Calculated properties

Compound; Symmetry; Case; Method; Remark; Result; experiment
LiTiRhPb; F-43m; at 2.5 GPa; r2SCAN; -; "length of lattice vector a 6.317 angstrom; crystallographic density Dx 9.617 g cm⁻³; mean nearest-neighbour distance 2.735 angstrom; shortest Li nearest-neighbour distance 2.735 angstrom; maximum distance from Li to its first-shell neighbors 2.735 angstrom; relative volume change -1.861 %"; -
SrPtSn₂Si; I4mm; keeping the BaPtSn₂Si lattice; PBEsol; -; calculated band-gap energy 0.00 eV; -
W; Pm3̄n; -1.2% isotropic strain within the (110) plane; EAM (force field); -; "energy difference ΔE with respect to the unstrained lattice 3.967 meV/atom; average in-plane stress (tensile positive) -3.416 GPa"; -
CsK₂Rb₂F₅; C2/m; -3% axial strain in the [001] direction; r2SCAN+D3(BJ)-ATM; -; "energy difference ΔE with respect to the unstrained lattice 1.519 meV/atom; σ_uniaxial (tensile > 0) -0.719 GPa"; -
hcp Rh; P6₃/mmc; 8 GPa; HSE06; -; calculated band-gap energy 0.00 eV; Rh (Fm-3m) at ambient pressure: band gap = 0 eV (a metal, no gap)
BaO2; Cmcm; -; PBEsol; -; softest optical mode frequency at q = 0 (negative if unstable) 91.91 cm⁻¹; -
fluorite CdF₂; Fm3̄m; -; WC; -; mean atomic volume 13.1 Å³/atom; volume = 13.03 Å³/atom (diffraction)
La₂Co₄SbAs₃; Amm2; -; LDA; doubtful: it includes the strain energy of another functional's geometry; formation energy from the elements -0.73 eV per atom; -